DFT results

Pt₂ThSe₄ [I4₁/a] by r²SCAN+rVV10 => enthalpy of formation -1.02 eV atom⁻¹
NbVB₂C [R3m] by GGA-PBEsol => net spin moment 0.00 Bohr magnetons per atom
Ga₃SbP₂ [Imm2] by HSE06 => theoretical minimum direct band gap 1.43 eV, theoretical Eg^SOC 1.35 eV, theoretical density 4.74 g/cm3, decomposition energy ΔEd (compound minus competing phases) 47 meV/atom; vs experiment: Ga3SbP2 (alloy, F-43m): band gap 1.65 eV (film), band gap 1.7 eV (film, spectroscopic ellipsometry)
Ni₆SiO₈ [Fm-3m] by HSE06 => enthalpy of formation -1.77 eV atom⁻¹